At the r2SCAN level, TiV<sub>2</sub>Mo<sub>9</sub> in Immm shows a mean atomic volume of 15.2 Å^3/atom.

At the TM level, Ru<sub>2</sub>Ni in P-3m1 (+2.4% biaxial strain in the (0001) plane) shows a mean atomic volume of 13.2 Å^3/atom.

At the AM05 level, Na<sub>2</sub>CdGeS<sub>4</sub> in I-4 shows a mean atomic volume of 25.4 Å^3/atom.

According to PET-MAD-S 1.6+D3(BJ) (machine-learned potential), LiHfIrSn in F-43m has a mean atomic volume of 16.4 Å^3/atom.

At the LDA level, CaZrGe<sub>2</sub>O<sub>7</sub> in C2 shows a mean atomic volume of 13.1 Å^3/atom.

According to PBEsol, TaNi2 in Immm has a mean atomic volume of 12.8 Å^3/atom. In the lab, TaNi2 (I4/mmm) shows a volume of 13.23 Å³/atom (diffraction).

According to r2SCAN, CdPbF<sub>6</sub> in R-3 (-1.5% biaxial strain in the (0001) plane) has a mean atomic volume of 15.3 Å^3/atom.

At the WC level, Nb<sub>2</sub>CSi in Pmm2 shows a mean atomic volume of 14.3 Å^3/atom.

According to r2SCAN, Rb<sub>2</sub>LaBiTe<sub>3</sub>S in Pm has a mean atomic volume of 38.1 Å^3/atom.

According to HSE06, Ti<sub>3</sub>Pt<sub>3</sub>GeSi<sub>2</sub> in Imm2 has a mean atomic volume of 16.9 Å^3/atom.

At the PET-OMAD-S (machine-learned potential) level, InGaPSb in P222<sub>1</sub> shows a mean atomic volume of 26.8 Å^3/atom.

According to WC, 4H-zinc(II) sulfide in P6<sub>3</sub>mc has a mean atomic volume of 19.1 Å^3/atom. As measured, ZnS (P63mc) has a volume of 19.81 Å³/atom (4-layer polytype, diffraction).

At the SevenNet-l3i5 (machine-learned potential) level, LaScS<sub>2</sub> in R-3m shows a mean atomic volume of 21.2 Å^3/atom.

According to PBEsol, famatinite Cu<sub>3</sub>SbS<sub>4</sub> has a mean atomic volume of 18.9 Å^3/atom. Measurements on Cu3SbS4 (I-42m) find a volume of 19.49 Å³/atom (diffraction).

At the MS2 level, Ga<sub>2</sub>AlN<sub>3</sub> in I-4m2 shows a mean atomic volume of 11.4 Å^3/atom.

According to OFR2, Zr<sub>2</sub>VC<sub>2</sub>N in P-3m1 has a mean atomic volume of 11.2 Å^3/atom.

According to SevenNet-0 (machine-learned potential), La<sub>6</sub>IrO<sub>12</sub> in R-3 has a mean atomic volume of 16.3 Å^3/atom.

At the r2SCAN+D4 level, AgNCO in Cmcm (+1.6% biaxial strain in the (010) plane) shows a mean atomic volume of 15.1 Å^3/atom.

According to PBEsol, CaMgAu2Si in I-4m2 has a mean atomic volume of 20.2 Å^3/atom.

At the HSE06 level, Sc<sub>2</sub>CuPdAl<sub>2</sub> in C2/m shows a mean atomic volume of 16.8 Å^3/atom.

According to r2SCAN-L, Mg<sub>2</sub>BN<sub>2</sub>Cl in C2/c has a mean atomic volume of 14.7 Å^3/atom. In the lab, Mg2BN2Cl (Pbca) shows a volume of 14.26 Å³/atom (diffraction).

According to PET-OMAD-S (machine-learned potential), pyrite-type palladium diarsenide has a mean atomic volume of 17.9 Å^3/atom. Experiment gives PdAs2 (Pa-3) a volume of 17.87 Å³/atom (diffraction).

At the LDA level, diniobium nitride in R-3m shows a mean atomic volume of 13.4 Å^3/atom.

At the r2SCAN+D3(BJ) level, Rb2NbSeCl5 in I4mm (at 6 GPa) shows a mean atomic volume of 23.5 Å^3/atom.